Simulation summary

Q: What does ωB97M-V//ωB97X-D3(BJ) give for the gas-phase dissociative ionization e⁻ + ZrH(NHMe)3 → Zr(NHMe)3⁺ + H + 2 e⁻ (remark: not checked against measurements)?
A: The reaction threshold energy from thermochemistry at 0 K is 8.57 eV.

Q: What does DD-RSH-CAM give for a Si dopant on a Mo site in 3R-molybdenum(IV) sulfide?
A: The q_max (stable charge states) is 0.00 e and the lowest stable defect charge state is -2 e.

Task: estimate the rev-vdW-DF2 on r2SCAN+rVV10 geometries result for the reaction Si-O + HBr → Si-Br + H-O of one molecule with one Si-O bond in porous OSG (SiCOH) with CH3/Si = 2/3 (Si27C18O45H54 cell) (at one Si–O–Si linkage of 128°, 1.64 Å breaking bond selected for a low-energy saddle point, target Si bonded to 3 O and 1 C, leaving O to 2 Si) (remark: the same calculation in r2SCAN+rVV10 missed its lab check on reaction energies; the glass is a bond-switching model).
Answer: reaction energy ΔE referenced to the isolated molecule and the bare glass, negative if favorable -0.17 eV

Task: estimate the B2GP-PLYP-D3(BJ)//ωB97X-D3(BJ) result for the gas-phase dissociative ionization e⁻ + GeClI2 → GeI2 + Cl⁺ + 2 e⁻ (remark: not checked against measurements).
Answer: reaction threshold energy from thermochemistry at 0 K 15.07 eV

Q: What does r2SCAN+rVV10 give for the etch step CCl4(g) → CCl3 (near the surface, with no covalent bond to it) + Cl (on 1 Co and 1 Si) (CCl4 breaking its C-Cl bond) on bare CoSi2(111), ending in a Si-Co-Si trilayer (1.10 nm² cell) (remark: not checked against measurements; the path was followed in a higher electronic state)?
A: The reaction energy with the separated reactants as the zero of energy is -1.00 eV.

Task: estimate the PBEsol + Landauer transport result for interstitial B at the (112)[1-10] symmetric tilt grain boundary in C11b MoSi2 (number of solute atoms per unit GB area = 4.89 nm⁻²) (remark: the same calculation in r2SCAN missed its lab check on pure metals' clean boundaries; the functionals differ widely on the added resistance; may not be converged; sensitive to the cell, as the crystal has few channels).
Answer: change in specific resistance relative to the clean grain boundary -3.3 fΩ m², specific resistance 10.4 fΩ m², mean electron reflection probability 60.1 % and area-normalised Landauer conductance, G/A 0.05771 ×10¹⁵ S/m²

Task: estimate the PBEsol (partly with r2SCAN force constants) + Boltzmann transport (3- and 4-phonon and isotope scattering) result for wurtzite GaN (P63mc) (averaged over directions) (remark: only informally compared with measurements).
Answer: lattice contribution to the thermal conductivity at 200 K 376 W/m·K, lattice contribution to the thermal conductivity at 300 K 224 W/m·K, lattice contribution to the thermal conductivity at 400 K 159 W/m·K and lattice contribution to the thermal conductivity at 600 K 98.0 W/m·K
When it is measured, the thermal conductivity is 195 W/(m K) (300 K, handbook value).

Q: What does RPBE on r2SCAN+rVV10 geometries give for single V atom on free-standing monolayer 1H-MoS2 with a single Mo vacancy (remark: the same calculation in r2SCAN+rVV10 missed its lab check)?
A: The E_bind at the most favourable binding site, free-atom reference, positive when bound is 11.50 eV, the energy of the transition state for crossing the sheet, with the free atom as zero is -5.66 eV, the energy change from an adatom on the pristine sheet to the most stable site is -9.48 eV and the energy of the penetration transition state referenced to the adatom on the pristine sheet is -3.65 eV.

Task: estimate the HSE06 result for an O atom (bonded to 2 Al at 1.79 to 1.82 Å and 1 Ga at 2.02 Å; 0.6 Å into the amorphous Al2O3 from the interface) in a stack of Al2O3-covered In0.5Ga0.5As(110) (remark: one small model of the interface; the alloy is an ordered stand-in).
Answer: O IAO charge (ground state) -0.85 e

Q: What does rev-vdW-DF2 give for freestanding monolayer h-BN with As substituted at the N site (remark: depends on the cell's size; a lower bound, as the guest's own compounds aren't counted; not checked against measurements)?
A: The B-rich formation energy for charge state q = 0, with arsenic supplied from solid As is 2.31 eV and the N-rich formation energy for charge state q = 0, with arsenic supplied from solid As is 4.86 eV.

Q: What does r²SCAN give for wz-GaN with a cation-site Nd concentration of 16.7% (zero pressure, one Ga40Nd8N48 SQS) (remark: not checked against measurements)?
A: The lattice parameter a is 3.311 Å and the unit-cell dimension along the c axis is 5.315 Å.

Q: What does PBEsol give for polar orthorhombic (Pca21) Hf0.5Zr0.5O2 with La on 12.5% of the cation sites, Ce on 6.25% of the cation sites and compensating vacancies on 3.12% of the O sites (stress-free, one quasi-random Hf13Zr13La4Ce2O62 cell) (remark: not checked against measurements; the polar phase is strongly distorted)?
A: The mean optical dielectric constant is 5.41.

Q: What does r²SCAN give for F interstitial in amorphous Ga-Zn-O (Ga:Zn = 1:1) (fluorine incorporated as fluoride, bridging gallium (1.89 Å) and zinc (2.07 Å), defect charge -1) (remark: a learned potential made the glass)?
A: The highest harmonic vibrational frequency of the defect atoms (host fixed) is 462 cm-1 and the Bader charge on that F atom is -0.80 e.

Task: estimate the rev-vdW-DF2//r2SCAN+rVV10 result for (cyclopentadienyl)tris(dimethylamido)hafnium adsorbed on a full inhibitor layer of butanoic acid (bound by nPrCOOH + OH* → C4H7O2* + H2O; 5.0 per nm²) on amorphous HfO2 with 6.7×10¹⁴ OH/cm² (1.19 nm² of surface per supercell) (remark: not checked against measurements; one patch of a glass that a learned potential made).
Answer: E_ads of the molecule (negative = bound) -0.64 eV

Q: What does LAK on r2SCAN geometries give for an O atom (bonded to 3 In and 1 Ga; 2.90 Å from the defect) at interstitial H (charge -1; as a hydroxyl; nearest metals Ga at 2.3 Å, In at 2.5 Å, In at 2.5 Å, In at 2.8 Å and Ga at 2.9 Å) in amorphous In-Ga-Zn oxide (In:Ga:Zn = 3:1:1) (remark: such values missed their lab check; a learned potential made the glass; it may ionize in a larger cell; metals trap two of the electrons, and in HSE06 such forms are almost never as stable as charge +1; includes a lasting rearrangement of the glass; the sign means little, as η is near 1)?
A: The C_Q(¹⁷O) is -1.28 MHz.

Q: What does PBE0-D3(BJ)//ωB97X-D3(BJ) give for the gas-phase dissociative electron attachment e⁻ + SiMe3(NHSiMe3) → SiMe3⁻ + NHSiMe3 (remark: not checked against measurements)?
A: The reaction threshold energy from thermochemistry at 0 K is 4.04 eV.